Compound; Space group; Method; ε∞ (r2SCAN); experiment
BaGeO6Te; P312, #149; DFT-r2SCAN; 3.24; -
cadmium zinc selenide Cd2ZnSe3; Cmc21, #36; DFT-r2SCAN; 6.40; -
ordered Zr0.5Ti0.5O2; P21212, #18; DFT-r2SCAN; 5.65; -
potassium tin sulfide K2Sn2S3; I213, #199; DFT-r2SCAN; 5.69; -
Ag4HgS7Si2; Cc, #9; DFT-r2SCAN; 6.44; -
barium strontium oxide Ba3Sr4O7; Immm, #71; DFT-r2SCAN; 3.70; -
cadmium tin niobium oxide CdSn3Nb2O9; Cm, #8; DFT-r2SCAN; 5.22; -
lutetium tantalum oxide Lu3TaO7; C2221, #20; DFT-r2SCAN; 4.28; -
chalcopyrite silver aluminum selenide; -; DFT-r2SCAN; 6.08; -
B2BaHfO6; R-3c, #167; DFT-r2SCAN; 3.20; -
Al5Sb3Te3; Cm, #8; DFT-r2SCAN; 8.90; -
AsIrTe; P213, #198; DFT-r2SCAN; 16.90; -
sodium lanthanum osmium hydride NaLaOsH6; F-43m, #216; DFT-r2SCAN; 4.88; -
InAl3N4; Cm; DFT-r2SCAN; 4.81; -
CaO (calcium oxide); -; DFT-r2SCAN; 3.52; electronic permittivity 3.4 (rock salt)
hemimorphite (Zn4Si2O7(OH)2·H2O); -; DFT-r2SCAN; 2.68; -
potassium sodium aluminum arsenide K2NaAlAs2; Ibam, #72; DFT-r2SCAN; 5.75; -
lithium barium rhenium nitride LiBa2ReN4; P21/m, #11; DFT-r2SCAN; 4.94; -
BaGeS4Zn; I222, #23; DFT-r2SCAN; 4.63; -
Al4C4Si; P63mc, #186; DFT-r2SCAN; 7.12; -
KLaGeSe4; P21; DFT-r2SCAN; 5.35; -
zircon-type hafnium silicate; -; DFT-r2SCAN; 3.70; HfSiO4 (phase not stated): electronic permittivity 3.8
InSbSe; Pm, #6; DFT-r2SCAN; 7.80; -
calcium zinc phosphide Ca2Zn2P3; C2/m, #12; DFT-r2SCAN; 10.02; -
potassium lithium aluminum phosphide K2LiAlP2; Ibam, #72; DFT-r2SCAN; 5.32; -
AsInSeZn; R3m, #160; DFT-r2SCAN; 9.01; -
ordered Mg0.5Cd0.5S; I-42d, #122; DFT-r2SCAN; 4.50; -
lutetium indium oxide LuInO3; P63cm, #185; DFT-r2SCAN; 4.17; -
sodium cadmium indium telluride NaCd2InTe4; I-42m, #121; DFT-r2SCAN; 6.64; -
In2S4Te; I4/m, #87; DFT-r2SCAN; 7.31; -
Cu2Ga2SeTe3; C2, #5; DFT-r2SCAN; 11.16; -
spinel zinc gallate; Fd-3m, #227; DFT-r2SCAN; 3.84; electronic permittivity 3.78 (single crystal, infrared ellipsometry)